Computed values

Calculations on PdSe (P42/mbc) with vdW-DF2 yield a lattice constant a of 12.207 Å and a lattice constant c of 7.351 Å. When it is measured, a = 11.565, c = 6.998 Å. Calculations on δ-TiN with vdW-DF-cx yield a lattice constant a of 4.213 Å. In the lab, TiN (Fm-3m) shows a = 4.241 Å (powder). Calculations on Cs2CrO4 (Pnma) with vdW-DF-cx yield a lattice constant a of 8.416 Å, a lattice constant b of 6.246 Å and a lattice constant c of 11.128 Å. Experiment gives it a = 8.363, b = 6.226, c = 11.135 Å (diffraction, on the paper's own axes). Calculations on PrLuSe₃ (No. 63) with GGA-PBEsol yield a lattice constant a of 3.993 Å, a lattice constant b of 12.921 Å and a lattice constant c of 9.865 Å. As measured, it has a = 4.005, b = 12.996, c = 9.865 Å (single crystal, 193 K, single-crystal X-ray diffraction, on the paper's own axes). Calculations on Tl₃AsS₄ fangite with r²SCAN0 yield a lattice constant a of 9.048 Å, a lattice constant b of 11.020 Å and a lattice constant c of 9.218 Å. In experiments on it, a = 8.894, b = 10.855, c = 9.079 Å (diffraction, on the paper's own axes). With MS2, we obtain for FeB-type MnB (Pnma) a lattice constant a of 5.504 Å, a lattice constant b of 2.944 Å and a lattice constant c of 4.069 Å. When it is measured, a = 5.539, b = 2.962, c = 4.127 Å (single crystal, 295 K, single-crystal X-ray diffraction, on the paper's own axes). Calculations on B2 ScPd with revTPSS yield a lattice constant a of 3.278 Å. When ScPd (Pm-3m) is measured, a = 3.283 Å (experimental lattice constant quoted from earlier work). Calculations on defect chalcopyrite ZnIn₂Te₄ with PBE+D3 yield a lattice constant a of 6.113 Å and a lattice constant c of 12.331 Å. As measured, ZnIn2Te4 (I-4) has a = 6.122, c = 12.24 Å (defect chalcopyrite, 298 K). Calculations on Ba4Ge3S9Cl2 (P63) with r²SCANh yield a lattice constant a of 9.886 Å and a lattice constant c of 12.152 Å. Measurements on it find a = 9.82, c = 12.054 Å (hexagonal). With rev-vdW-DF2, we obtain for V₄O₇ (No. 2) a lattice constant a of 5.513 Å, a lattice constant b of 6.766 Å, a lattice constant c of 7.009 Å, a cell angle α of 64.41 degrees, a cell angle β of 70.68 degrees and a cell angle γ of 75.20 degrees. In the lab, V4O7 (P-1) shows a = 5.504 Å (four-circle X-ray diffraction, on the paper's own axes). Calculations on orthorhombic CrB with rVV10 yield a lattice constant a of 2.935 Å, a lattice constant b of 7.861 Å and a lattice constant c of 2.920 Å. Measurements on it find a = 2.972, b = 7.865, c = 2.93 Å (powder, X-ray diffraction, on the paper's own axes). With r²SCAN+D3, we obtain for NaTl-type LiAl a lattice constant a of 6.288 Å. As measured, LiAl (Fd-3m) has a = 6.373 Å (cubic).